Calculated properties

[DFT (PBEsol)] aluminium nitride, uniaxially strained by +1% along [0001]: unit-cell edge length a = 3.107 Å, c-axis lattice parameter = 5.033 Å, density ρ = 3.234 g/cm³, mean nearest-neighbor separation = 1.893 Å, minimum first-shell distance around Al = 1.893 Å, distance from aluminum to the furthest atom in its first coordination sphere = 1.911 Å [experiment: unstrained AlN (wurtzite, P63mc): a = 3.111 Å, density = 3.3 g/cm³ (298 K)]
[DFT (PBE)] Bi₂Se₃O₁₀ (C2/c), -3.6% (001) biaxial strain: unit-cell edge length a = 15.59 Å, b lattice parameter = 7.598 Å, c-axis lattice parameter = 8.208 Å, density ρ = 5.985 g/cm³, mean nearest-neighbor separation = 1.791 Å, minimum first-shell distance around Bi = 2.264 Å [experiment: Bi2Se3O10 (C2/c): b = 7.438 Å (single crystal, 173 K, single-crystal X-ray diffraction, on the paper's own axes)]
[DFT (PBE)] lead palladium oxide (Imma): unit-cell edge length a = 5.523 Å, b lattice parameter = 9.593 Å, c-axis lattice parameter = 4.776 Å, density ρ = 9.072 g/cm³, mean nearest-neighbor separation = 2.140 Å, minimum first-shell distance around O = 2.061 Å [experiment: a = 5.46 Å (powder XRD, on the paper's own axes)]
[r2SCAN meta-GGA] MnP-type IrSi (Pnma), at 10 GPa: unit-cell edge length a = 5.508 Å, b lattice parameter = 3.153 Å, c-axis lattice parameter = 6.266 Å, density ρ = 13.45 g/cm³, mean nearest-neighbor separation = 2.390 Å, minimum first-shell distance around Si = 2.390 Å [experiment: IrSi (Pnma) at ambient pressure: density = 13.1 g/cm³; IrSi (Pnma): a = 5.558, b = 3.211, c = 6.273 Å (diffraction, on the paper's own axes)]
[DFT (PBEsol)] Ta₃W₂C₅ (C2/m): unit-cell edge length a = 10.34 Å, b lattice parameter = 3.109 Å, c-axis lattice parameter = 7.619 Å, density ρ = 15.10 g/cm³, mean nearest-neighbor separation = 2.177 Å, β angle of the conventional unit cell = 119.4 degrees
[DFT (PBE)] Mg₄As₂O₉ (P3̄c1): unit-cell edge length a = 5.068 Å, c-axis lattice parameter = 13.71 Å, density ρ = 4.258 g/cm³, mean nearest-neighbor separation = 1.902 Å, minimum first-shell distance around Mg = 2.034 Å, distance from magnesium to the furthest atom in its first coordination sphere = 2.232 Å
[r2SCAN meta-GGA] alpha-WB (I41/amd), -0.8% biaxial strain in the (001) plane: unit-cell edge length a = 3.108 Å, c-axis lattice parameter = 17.02 Å, density ρ = 15.73 g/cm³, mean nearest-neighbor separation = 2.091 Å, minimum first-shell distance around W = 2.305 Å, distance from tungsten to the furthest atom in its first coordination sphere = 2.506 Å [experiment: unstrained WB (tetragonal, I41/amd): a = 3.1, c = 17 Å; unstrained WB (δ, tetragonal, I41/amd): density = 16 g/cm³]
[PBE+U] K₄V₂O₅ (C2/c): unit-cell edge length a = 7.057 Å, b lattice parameter = 17.59 Å, c-axis lattice parameter = 7.046 Å, β angle of the conventional unit cell = 99.70 degrees